Calculated properties

rutile germanium dioxide(001) surface, 8.7 Å film; DFT (PBE); valence band maximum below the vacuum level: 7.0 eV
PbSbAsO6 [P312], (11-20) surface, 7.8 Å film; r2SCAN meta-GGA; calculated min. direct gap: 2.906 eV
NbV<sub>4</sub>Si<sub>3</sub> [I4/mcm]; revTPSS; density of electronic states g(E) within roughly 0.4 eV on either side of the Fermi level: 0.740 states/eV per atom
MgHgSeTe(11-20) surface [P3m1], 4.4 Å film; HSEsol; calculated E<sub>gap</sub>: 2.9 eV
Na<sub>2</sub>BrF(110) surface [P4/mmm], 14.0 Å film; DFT (PBE); mean NN distance: 2.564 Å; film thickness t from the outermost nuclear positions: 11.73 Å; shortest nearest-neighbor distance: 2.254 Å
InAlN2 [Pmn21]; DFT-LDA; calculated max. energy gap near E<sub>F</sub>: 0.999 eV; calculated E<sub>LUMO</sub> − E<sub>HOMO</sub>: 0.999 eV; vs measured: Al0.5In0.5N (alloy, wurtzite, P63mc): optical gap = 2.56 eV (film, sputtered on sapphire, degenerate n-type 10^20-10^21 cm-3, Burstein-Moss shifted)
MgCuSn(110) surface [F-43m], 6.5 Å film; DFT (PBEsol); surface energy γ: 1.0 J m-2
HfPt2Se3Te3 [P3m1]; PBE+D3(BJ); lattice parameter along the a axis: 3.845 Å; lattice constant c: 16.38 Å
O3-potassium chromium disulfide, Sr<sub>K</sub> center, 1 in 7; r2SCAN meta-GGA; lattice parameter along the a axis: 3.693 Å; lattice constant c: 20.80 Å; average distance from the dopant site to its 6 nearest neighbors: 3.013 Å; ΔV/V (per-atom volumes): 0.352 %
aluminum chloride [C2/m], freestanding sheet, 2 layers; PET-OMat-S+D3(BJ) (machine-learned potential); energy of cleavage: 0.2 J m-2
Zn6SeSTe4 [C222]; PET-OMAD-S (machine-learned potential); mean atomic volume: 25 Å^3/atom
ZrSSe [P-3m1], freestanding sheet, 1 layer; rev-vdW-DF2 (remark: doubtful); valence band maximum below the vacuum level: 6.0 eV
wurtzite lithium bromide(10-10) surface, 14.3 Å film; HSE06 hybrid DFT; calculated min. direct gap: 6.125 eV; vs measured: bulk LiBr (Fm-3m): optical gap = 7.2 eV (lowest absorption peak)
hafnium silicon telluride [P4/nmm], neutral Te<sub>Si</sub> center, 24-atom cell; PBE+D3(BJ); density of electronic states g(E) within roughly 0.4 eV on either side of the Fermi level: 0.250 states/eV per atom
NiMoP<sub>2</sub> [P6<sub>3</sub>/mmc], neutral Ni<sub>Mo</sub> center, 32-atom cell, from the pure elements; DFT (PBEsol); defect formation energy: 2.3 eV
titanium trisulfide [P2<sub>1</sub>/m]; GW (G0W0 from PBE); calculated E<sub>gap</sub>: 1.0 eV; vs measured: band gap = 0.9 eV (77 K, photocurrent spectroscopy)
delta-gallium selenide, freestanding sheet, 3 layers; DFT-LDA; m<sub>h</sub>* (harmonic average over directions): 2.316 m₀
W<sub>3</sub>AlMo<sub>2</sub>N<sub>6</sub> [Cm]; DFT (PBE) (remark: doubtful: the cell and its end members may not have kept one structure); formation energy referenced to the Cm phases of WMoN<sub>2</sub> and WAlN<sub>2</sub>: -3.899 meV atom⁻¹
Cd2ZnSSe2 [I-4m2], (100) surface, 6.3 Å film; r2SCAN meta-GGA; mean NN distance: 2.472 Å; film thickness t from the outermost nuclear positions: 4.566 Å; shortest nearest-neighbor distance: 2.412 Å
PtAuGe<sub>8</sub> [C222]; DFT (PBEsol) (remark: doubtful); density of electronic states g(E) within roughly 0.4 eV on either side of the Fermi level: 0.355 states/eV per atom
MgIn<sub>2</sub>, (010) slab, about 9 Å thick ({001} on the underlying tetragonal axes), with Ga for the outermost In; DFT (PBEsol); mean NN distance: 2.815 Å; distance between the outermost atomic planes: 6.133 Å; d<sub>NN</sub> between a substituted site and the rest of the film: 2.758 Å
ScHO<sub>2</sub> [Cmc2<sub>1</sub>], freestanding sheet, 1 layer; DFT-LDA; valence band maximum below the vacuum level: 5.4 eV
dinickel germanide [P6<sub>3</sub>/mmc]; DFT (PBEsol); density of electronic states g(E) within roughly 0.2 eV on either side of the Fermi level: 0.595 states/eV per atom
BaPbAlTaO<sub>6</sub> [F-43m]; r2SCAN meta-GGA; longitudinal sound velocity v<sub>l</sub> (polycrystalline): 6.088 km/s; polycrystalline shear wave velocity: 3.446 km/s; Debye temperature from elastic wave velocities: 493.2 K
HfNiSi(110) surface [F-43m], 10.1 Å film; rev-vdW-DF2 (remark: doubtful: it includes the strain energy of another functional's geometry); surface energy γ: 2.6 J m-2
MgCuCr<sub>4</sub>Se<sub>8</sub> [F-43m]; DFT (PBE); total magnetic moment per atom: 0.8 μ_B/atom
ordered Ge<sub>0.625</sub>Si<sub>0.375</sub> [P3m1], Al<sub>Ge</sub> center (site 2 of 5), 1 in 20; DFT (PBEsol); substitution energy E<sub>sub</sub>: 0.5 eV
Ti<sub>2</sub>Ta<sub>2</sub>Si<sub>3</sub>Ge [Pm], In<sub>Ge</sub> center, 1 in 4; DFT (PBE); density of electronic states g(E) within roughly 0.4 eV on either side of the Fermi level: 0.629 states/eV per atom
hexagonal cadmium telluride(10-10) surface [P6<sub>3</sub>mc], 3.9 Å film; DFT (PBE); valence band maximum below the vacuum level: 5.2 eV; vs measured: CdTe (F-43m): ionisation energy = 5.9 eV (sum of gap and electron affinity)
MoReS<sub>4</sub> [Cm], freestanding sheet, 2 layers; PBE+D3(BJ); energy of cleavage: 0.6 J m-2
ZrTiSi2 [Pmn21]; DFT (PBE); density of electronic states g(E) within roughly 0.2 eV on either side of the Fermi level: 0.289 states/eV per atom
HfSSe [Cm]; PBE0@PBE; calculated min. direct gap: 2.224 eV